First-principles data

Measurements on Ba2Cu2Cd2S5 (C2/m) find a band gap of 2.21 eV (UV-vis diffuse reflectance). Calculations on Ba2Cu2Cd2S5 in C2/m, #12 with PBEsol+D3(BJ) yield a calculated band gap of 1.35 eV.

With hybrid DFT (HSE06), we obtain for CdZnSSe in P63mc an average volume per atom of 24.3 Å³ per atom.

Calculations on MgScIr4 in F-43m, #216 (uniaxial [111] strain of +1%) with OFR2 yield a DOS within ~0.2 eV of E_F of 0.875 states/eV per atom.

With hybrid DFT (HSE06), we obtain for NiIn4 in Im-3m, #229 an average volume per atom of 22.9 Å³ per atom.

Calculations on CaInCl3 in R3m, #160 with DFT (PBEsol) yield a bulk modulus of 22 GPa.

Calculations on TaCu6Al5 in Cmmm, #65 ((001) in-plane biaxial strain of +0.8%) with optB86b-vdW yield a calculated band gap of 0.00 eV.

Calculations on Mn3PtPd2 in P4/mmm, #123 with OFR2 (remark: not the ground state) yield a magnetic moment of 2.22 μB per atom.

With r2SCAN+rVV10, we obtain for Ba6CdAu in I4/mmm a formation enthalpy of -0.26 eV/atom.

With HSE06+D3(BJ), we obtain for Hf2V2SSe7 in P3m1 a calculated band gap of 0.00 eV.

With revTPSS, we obtain for ordered PbS0.5Se0.5 in P4/mmm, #123 (remark: doubtful: it includes the strain energy of another functional's geometry) a relative total energy (Pmn21 phase taken as zero) of 0.800 meV per atom.

Experiment gives TeO2 (α (paratellurite), P41212) a density of 6 g/cm³ (single crystal). Calculations on TeO2 in P-42_1m, #113 with r2SCAN+D3(BJ) yield a density of 5.225 g cm⁻³, an average nearest-neighbour interatomic distance of 1.885 Å, a lattice parameter a of 4.829 Å and an average distance from the Te site to its 2 nearest neighbors of 1.885 Å.

Calculations on TaCoNiGa in P4/nmm, #129 with DFT (PBEsol) yield a density of 11.97 g cm⁻³ and an average nearest-neighbour interatomic distance of 2.543 Å.